Simulation summary

| formula | space group | case | experiment | theory | mean atomic volume [Å3/atom] |
|---|---|---|---|---|---|
| CoPtNi | P3m1 | - | - | MACE-MPA-0 (machine-learned potential) | 13 |
| MnCoB$_{2}$ | Pmn2$_{1}$ | under uniaxial strain of -1.2% in the [001] direction | - | CHGNet 0.3.0 (machine-learned potential) | 8 |
| ordered Sn$_{0.5}$Si$_{0.5}$O$_{2}$ | I-4 | - | - | DFT (PBEsol) | 18 |
| ScRh6AsP3 | P-6 | - | - | DFT (PBE) | 15 |
| zinc-blende CdTe | F-43m | -0.5% uniaxial strain along [111] | unstrained CdTe (F-43m): volume 34.01 Å³/atom (diffraction) | DFT (PBEsol) | 34 |
| Cd$_{2}$Zn$_{2}$S$_{3}$Te | Pmmm | - | - | DFT (r2SCAN) | 21 |
| MgSiN$_{2}$ | P3m1 | - | - | SevenNet-l3i5 (machine-learned potential) | 11 |
| CuCd$_{3}$ | Pm-3m | - | - | DFT (PBE) | 19 |
| TiWAl | Fmm2 | - | - | PW91 | 16 |
| MoNbSe$_{2}$Te$_{2}$ | P3m1 | - | - | rev-vdW-DF2 | 23 |
| LiRu$_{6}$P$_{4}$ | P-6m2 | - | - | DFT (r2SCAN) | 13 |
| Si$_{2}$GeO$_{6}$ | C222 | external pressure of 10 GPa | - | rigid-ion Morse (force field) | 14 |
| Li$_{2}$HOI | Pnma | - | volume 19.12 Å³/atom (diffraction) | PBE+D3(BJ) | 18 |
| GaScAl$_{2}$O$_{6}$ | Pmma | Pmma chemical order, 33% hetero-pairs | - | DFT (r2SCAN) | 9 |
| Zn$_{2}$HfGeO$_{6}$ | R3 | - | - | DFT (PBE) | 11 |
| α-MoSi2 | I4/mmm | - | volume 13.42 Å³/atom (diffraction) | TPSS | 13 |
| Ba$_{2}$TaRuO$_{6}$ | P4/mmm | - | - | DFT (r2SCAN) | 13 |
| Ta3Ge2Si4 | C2 | +1% uniaxial strain along [100] | - | PET-OMat-S (machine-learned potential) | 15 |
| Ti | Fm-3m | - | Ti (P63/mmc): volume 17.66 Å³/atom (diffraction) | RPBE | 18 |
| Lu$_{2}$AsN$_{2}$ | I4/mmm | external pressure of 2 GPa | - | DFT (PBEsol) | 16 |
| Li$_{2}$RhPtGa$_{4}$ | R-3m | under biaxial strain of -1% in the (0001) plane | - | CHGNet 0.3.0 (machine-learned potential) | 14 |
| PtCu5Al2 | R-3m | at 6 GPa | - | DFT (PBE) | 13 |
| ordered W$_{0.5}$Mo$_{0.5}$Co$_{3}$ | P-6m2 | external pressure of 2.5 GPa | - | DFT (PBEsol) | 11 |
| TaNbAsN | Pc | - | - | PET-OMat-S (machine-learned potential) | 17 |